Within hybrid DFT (HSE06), D019 Fe₃Ge (P6₃/mmc, hexagonal) (remark: doubtful: the cells may differ in a second way, such as a distortion that only some of them made, so their differences needn't come from the stated change) is found to have a density of states within about 0.4 eV of the Fermi level of 0.335 states/eV per atom, a spin polarisation near the Fermi level of -35.77 % and a largest spin moment on one atom of 3.104 μB. In experiments on it, the ordered moment is 2 μB (hexagonal kagome, Mn3Sn type, for Fe).